Simulation summary

compound & symmetry & system & experiment & theory & result \\
\hline
In$_{2}$BSb$_{3}$ & Imm2 & -2.4% strain applied along the [001] axis & - & r²SCAN & a 4.300 Å; length of lattice vector b 13.03 Å; lattice constant c 6.092 Å; crystallographic density D$_{x}$ 5.891 g/cm^3; mean distance to the closest neighbouring atom 2.479 Å; distance from boron to the closest atom in its first coordination shell 2.282 Å \\
Ga$_{3}$NO$_{3}$ & R$\bar{3}$m & - & - & PBE & a 5.927 Å; lattice constant c 14.77 Å; crystallographic density D$_{x}$ 6.011 g/cm^3; mean distance to the closest neighbouring atom 1.944 Å; distance from oxygen to the closest atom in its first coordination shell 1.935 Å; maximum distance from O to its first-shell neighbors 2.109 Å \\
Ge$_{2}$Si$_{3}$ & C2/m & biaxially strained by -2.4% in the (001) plane & - & PBEsol & a 19.84 Å; length of lattice vector b 3.820 Å; lattice constant c 5.620 Å; crystallographic density D$_{x}$ 3.714 g/cm^3; mean distance to the closest neighbouring atom 2.349 Å; distance from silicon to the closest atom in its first coordination shell 2.325 Å \\
FeMn$_{2}$Na$_{6}$O$_{6}$ & C2/c & - & - & PBE+U & a 12.69 Å; length of lattice vector b 11.95 Å; lattice constant c 6.176 Å; conventional-cell β 117.7 ° \\
3R-TaS$_{2}$ & R3m & under 2 GPa & TaS2 (3R, R3m) at ambient pressure: a = 3.32, c = 17.9 Å; TaS2 (hexagonal, P63/mmc) at ambient pressure: density 6.86 g/cm³ & r²SCAN+D3(BJ) & a 3.301 Å; lattice constant c 17.80 Å; crystallographic density D$_{x}$ 7.268 g/cm^3; mean distance to the closest neighbouring atom 2.458 Å; distance from tantalum to the closest atom in its first coordination shell 2.457 Å; maximum distance from Ta to its first-shell neighbors 2.461 Å \\
Al$_{3}$GaO$_{6}$ & R3 & +1.5% strain applied along the [0001] axis & - & PBEsol & a 4.818 Å; lattice constant c 13.32 Å; crystallographic density D$_{x}$ 4.589 g/cm^3; mean distance to the closest neighbouring atom 1.877 Å; distance from oxygen to the closest atom in its first coordination shell 1.871 Å; maximum distance from O to its first-shell neighbors 2.100 Å \\
Cs2MoNaF6 & Fm-3m & - & - & PBE & a 8.999 Å; crystallographic density D$_{x}$ 4.545 g/cm^3; mean distance to the closest neighbouring atom 2.337 Å; distance from molybdenum to the closest atom in its first coordination shell 2.083 Å; maximum distance from Mo to its first-shell neighbors 2.083 Å \\
Na2PtO3 & Fddd & - & a = 6.282, b = 9.062, c = 18.838 Å (diffraction, on the paper's own axes) & PBE & a 6.466 Å; length of lattice vector b 9.070 Å; lattice constant c 19.02 Å; crystallographic density D$_{x}$ 6.884 g/cm^3; mean distance to the closest neighbouring atom 2.155 Å; distance from oxygen to the closest atom in its first coordination shell 2.072 Å \\